DFT results

Calculations on MnFe₂Ni₉ in Cmmm (-1.5% biaxial strain in the (001) plane) with PBEsol yield a cell parameter a of 4.870 angstrom, a b-axis length of 14.61 angstrom, a c lattice constant of 3.556 angstrom, a mass per unit volume of 9.121 g/cc, a mean nearest-neighbour distance of 2.422 angstrom and a shortest Ni–X distance (X in the first shell) of 2.417 angstrom. With r2SCAN, we obtain for NbTaCSi in R3m (at 10 GPa) a DOS within ~0.2 eV of EF of 0.619 states/eV per atom and an average Fermi velocity of 5.198 10⁵ m/s. Calculations on In₂AlP₂As in Imm2 (-1% uniaxial strain along [010]) with PBE yield a hole effective mass (harmonic mean over directions) of 0.188 mₑ, a total energy per atom referenced to zero strain of 0.738 meV per atom and a stress along the uniaxial loading direction (positive for tension) of -0.933 GPa. Calculations on Cr3Si-type Mo₃Al with EAM (force field) yield a min. optical phonon freq. at Γ (imag. as negative) of 158.2 cm^-1. With PBE, we obtain for ordered SrHf₀.₅Ti₀.₅O₃ in P4/mmm (on the lattice of Sr2HfZrO6) a mean nearest-neighbour distance of 2.208 angstrom and an average of the 6 shortest interatomic distances from the Ti site of 2.049 angstrom. With WC, we obtain for Ru₅Rh₃ in Im-3m a net spin moment of 0.2 μ_B/atom. Calculations on LuYTa₂O₈ in P2 with MACE-MPA-0 (machine-learned potential) yield a min. optical phonon freq. at Γ (imag. as negative) of 58.01 cm^-1. With revPBE, we obtain for ordered CdS₀.₂Se₀.₄Te₀.₄ in Imm2 a calculated energy gap of 0.0 eV. With PBE, we obtain for FeCd₁₅Al₄ in R3 a maximum local spin moment of 1.820 μ_B. With r2SCAN, we obtain for ordered In₀.₅Al₀.₅P in P3m1 (remark: doubtful: it includes the strain energy of another functional's geometry) a ΔHf of -0.5 eV atom⁻¹. With PET-MAD-S 1.6 (machine-learned potential), we obtain for Cu2PF in R-3m (at 2 GPa) a volume per atom of 12 Å³ per atom. With PET-OMat-S (machine-learned potential), we obtain for YAlB₂N₄ in Pm a volume per atom of 11 Å³ per atom. With r2SCAN, we obtain for NbP in I4₁md a second-order elastic constant C44 of 108.1 GPa, a νH of 0.257, an isotropic aggregate VP of 7.335 km s⁻¹, a transverse sound velocity vt of the polycrystalline aggregate of 4.197 km s⁻¹ and a Debye temperature (elastic) of 551.3 K. When NbP (I41md) is measured, the C44 is 109 GPa (tetragonal non-centrosymmetric, single crystal, 77 K, ultrasound pulse-echo). Calculations on Fe₆GaSn in P-6m2 (spins ferromagnetic) with SCAN yield a calculated energy gap of 0.0 eV. Calculations on ordered Sn₀.₅Si₀.₅O₂ in F-43m with PBEsol yield a calculated energy gap of 2.7 eV. With r2SCAN, we obtain for KZnAs in P6₃/mmc a calculated energy gap of 0.9 eV. Calculations on ZrBr₃ in P6₃/mcm (+1.6% biaxial strain in the (11-20) plane) with PBE+D3(BJ) yield a total energy per atom referenced to zero strain of 2.495 meV per atom and a mean biaxial stress (tension positive) of 0.781 GPa. Calculations on Li₄BaMgSi₂ in Pmm2 with PBEsol+D3 (remark: doubtful: it includes the strain energy of another functional's geometry) yield a ΔHf of -0.2 eV atom⁻¹. With r2SCAN, we obtain for Pb5Se2Te3 in R-3m a volume per atom of 33 Å³ per atom. With r2SCAN, we obtain for Hf4CN2 in I-4m2 a volume per atom of 14 Å³ per atom. With MACE-MPA-0 (machine-learned potential), we obtain for AuInSeTe in R3m (+1.6% uniaxial strain along [0001]) a volume per atom of 33 Å³ per atom. Calculations on Na2AgBi3S6 in C2/m with PBE yield a volume per atom of 24 Å³ per atom. With EAM (force field), we obtain for Ag₅Pd₃ in I4/mmm a volume per atom of 16 Å³ per atom. Calculations on CoCu in P3m1 (-0.5% biaxial strain in the (0001) plane) with PBE yield a cell parameter a of 2.498 angstrom, a c lattice constant of 16.91 angstrom, a mass per unit volume of 8.902 g/cc, a mean nearest-neighbour distance of 2.480 angstrom, a shortest Cu–X distance (X in the first shell) of 2.498 angstrom and a longest Cu bond length in the first coordination shell of 2.592 angstrom.